First-principles data

AlIn₃P₂As₂ in Pmm2 by PET-OMAD-S (machine-learned potential) => ΔEf -0.26 eV per atom
Al2O3 in R3m, -0.75% uniaxial strain along [11-20] by DFT-PBE => mean transverse strain ε_trans 0.250 %
SmO in Fm-3m by SevenNet-l3i5 (machine-learned potential) => volume 15.3 Å³/atom [observed: volume 15.52 Å³/atom (diffraction)]
Ge₃Si₃N₈ in R3 by DFT-PBEsol (remark: doubtful) => direction-averaged hole mass mh (harmonic mean) 1.496 m_0
Al₂GaN₃ in Cmc2₁ by WC => theoretical bandgap 3.35 eV [observed: Al2GaN3 (alloy, P63mc): band gap 4.87 eV (film, optical transmittance and reflectance)]
AlGaIn₂N₄ in Cm by DFT-PBE (remark: doubtful) => orientationally averaged electronic relative permittivity εr,∞ 7.413, directionally averaged long-wavelength refractive index 2.723
L10 AgAu in P4/mmm by DFT-PBE => mass density 14.21 g/cm³, mean nearest-neighbor separation 2.909 Å
HfSi in P6₃/mmc, input structure: wurtzite (B4) by PET-MAD-S 1.6 (machine-learned potential) => E − E(Cmmm) 286.8 meV atom⁻¹